{"compound": "orthorhombic MgTh₂N₃", "space_group": "Immm", "method": "DFT-r2SCAN", "shear modulus μ [GPa]": 98, "Young's modulus [GPa]": 246}
{"compound": "monoclinic Cs₂Sc₃O₂N₂", "space_group": "P2₁/m", "method": "r²SCAN+rVV10", "volume [Å^3/atom]": 29.8}
{"compound": "Ba2La2Cu13", "space_group": "R-3m", "method": "DFT-r2SCAN", "remark": "the magnetic order is undecided", "largest atomic magnetic moment [μ_B]": 0.04, "μ_0M [T]": 0.02, "absolute DOS spin polarization at E_F [%]": 4}
{"compound": "CsLiSn2", "space_group": "P1", "method": "r²SCAN+rVV10", "K_0 [GPa]": 16}
{"compound": "tetragonal YGeO", "space_group": "P4/nmm", "method": "DFT-r2SCAN", "crystallographic density D_x [g/cm^3]": 5.31, "E_hull (compound itself excluded from the hull) [meV per atom]": 52, "energy of cohesion [eV per atom]": 5.94, "Fermi-level density of states [per eV per atom]": 0.19}
{"compound": "BaRuO3", "space_group": "Pn-3", "method": "DFT-r2SCAN", "largest atomic magnetic moment [μ_B]": 0.66, "μ_0M [T]": 0.00, "absolute DOS spin polarization at E_F [%]": 96, "lowest energy among non-FM spin configurations, referenced to FM [meV per magnetic atom]": -4, "experimental value": "BaRuO3 (3C cubic perovskite, Pm-3m): saturation moment per atom = 0.16 μB"}
{"compound": "tetragonal Cu₂AuZn₂", "space_group": "I4/mmm", "method": "DFT-r2SCAN", "heat of formation [eV per atom]": -0.13}
{"compound": "La2Bi4O9", "space_group": "P-1", "method": "DFT-r2SCAN", "volume [Å^3/atom]": 17.7}
{"compound": "AgCd4Al(BF4)4F12", "space_group": "P-1", "method": "DFT-HSE06", "calculated minimum direct energy gap [eV]": 1.91, "calculated E_gap with SO coupling [eV]": 1.89}
{"compound": "monoclinic Ni₅FeO₆", "space_group": "C2/m", "method": "r²SCAN+U", "remark": "the magnetic order is undecided", "largest atomic magnetic moment [μ_B]": 3.40, "μ_0M [T]": 0.00, "lowest energy among non-FM spin configurations, referenced to FM [meV per magnetic atom]": -100}
{"compound": "orthorhombic ReNi₂", "space_group": "Immm", "method": "DFT-r2SCAN", "crystallographic density D_x [g/cm^3]": 14.28, "E_hull (compound itself excluded from the hull) [meV per atom]": 61, "energy of cohesion [eV per atom]": 5.61, "Fermi-level density of states [per eV per atom]": 0.42}
{"compound": "cubic Cd₄Zn₁₂Se₁₅", "space_group": "I4̄3m", "system": "neutral vacancy on the Cd sublattice (V_Cd), Cd-rich", "method": "DFT-r2SCAN", "formation energy [eV]": 3.06}
{"compound": "anatase-type ZrO₂", "system": "He interstitial defect (Heᵢ)", "method": "DFT-r2SCAN", "lattice volume expansion due to a single helium interstitial [Å³]": 1.1}
{"compound": "Cs8TaNbAs2S6", "space_group": "P1", "system": "(1-10) surface", "method": "r²SCAN+rVV10", "semi-local DFT electron affinity (EA) [eV]": 0.72, "ionisation potential from a semi-local functional [eV]": 2.80}
{"compound": "ZrRuTe", "space_group": "F-43m", "method": "DFT-r2SCAN", "net magnetization [μB/atom]": 0.00}
{"compound": "orthorhombic Ta₂Te₂O₉", "space_group": "Pbcn", "method": "DFT-HSE06", "calculated minimum direct energy gap [eV]": 4.46}